Calculated properties

A (100)-oriented surface of HfO2 [P42/nmc] (10.8 Å slab) was studied in HSE06@PBE, where its CBM depth below vacuum equals 1.45 eV. As measured, HfO2 (phase not stated) has an electron affinity of 2.5 eV.

A (010)-oriented surface of orthorhombic PtSi [Pnma] (3.6 Å slab) was studied in GGA-PBE, where its work function φ equals 5.07 eV. When PtSi (Pnma) is measured, the work function is 5.4 eV (approximate mid-value of reported values).

Within GGA-PBEsol, a (10-10) thin film of Al3Cu2Ni (parent-cubic {211} orientation, thickness of about 7 Å, with replacement of the outermost aluminum by cobalt) is found to have a DOS near EF (about ±0.2 eV) of 0.826 states/eV per atom, a spin polarization P close to the Fermi level of -35.31 % and a maximum spin magnetic moment on a single atom of 0.999 μ_B.

A (0001)-oriented surface of Ga2InAu2 [P63/mmc] (19.3 Å slab) was studied in r²SCAN, where its DOS near EF (about ±0.2 eV) equals 0.358 states/eV per atom.

Within GGA-PBE, a (010)-oriented surface of Ga3AsSb2 [Imm2] (19.3 Å slab) is found to have a calculated Eg^dir of 0.200 eV.

The (001) surface of α-PbO2-type SnO2 [Pbcn] (5.2 Å film) was studied in r²SCAN, where its VBM depth below vacuum equals 7.60 eV. Experimentally, SnO2 (rutile, P42/mnm) has an ionisation energy of 8.5 eV.

Si2As3PO14 [P1] was studied in MACE-MPA-0 (machine-learned potential), where its volume per atom equals 10.9 Å³ per atom.

BPSO3 [P1] was studied in GGA-PBEsol, where its mh* (harmonic average over directions) equals 2.121 m0, its Hill shear modulus equals 50.61 GPa, its Hill-averaged Young's modulus equals 115.5 GPa, its largest normal-mode wavenumber at the simulation cell's Brillouin-zone center equals 1041 cm-1, its mixing enthalpy with respect to I-4 BPO4 and I-4 BPS4 equals 90.45 meV/atom and its Voigt-Reuss-Hill Poisson ratio ν_VRH equals 0.141.

The (11-20) surface of In3Ga2P3As2 [R3m] (4.1 Å film) was studied in r2SCAN+D3(BJ) (remark: doubtful: it includes the strain energy of another functional's geometry), where its specific surface energy equals 0.65 J m⁻².

TiVO4 [Cmmm] was studied in GGA-PBE (remark: doubtful: it includes the strain energy of another functional's geometry), where its heat of formation equals -2.71 eV/atom.

A (010)-oriented surface of KSb2 [C2/m] (8.4 Å slab) was studied in r²SCAN, where its specific surface energy equals 0.33 J m⁻².

A gallium substitutional on germanium (GaGe) (site 1 of 2) in Ge3Si3N8 [C2] (1 in every 6 substituted) was studied in PBE+D3(BJ) (remark: doubtful: it includes the strain energy of another functional's geometry), where its substitutional energy equals 0.80 eV.

Within GGA-PBEsol, a neutral germanium vacancy (VGe) in GeSi2N4 [Cc] (supercell size: 28 atoms) is found to have a net spin magnetisation per cell of 4 μ_B and a maximum spin magnetic moment on a single atom of 0.480 μ_B.

A (100)-oriented surface of IrWO4 [Cmmm] (6.6 Å slab) was studied in PET-MAD-S 1.6 (machine-learned potential), where its specific surface energy equals 1.85 J m⁻².

A neutral In vacancy in InGaTe2 [P-6m2] (32-atom cell, from the pure elements) was studied in LDA (remark: doubtful: it includes the strain energy of another functional's geometry), where its defect formation energy equals 1.79 eV.

An ultrathin sheet of MoNbS4 [Cm] (1 layer thick) was studied in PBE+D3(BJ), where its work function φ equals 5.98 eV.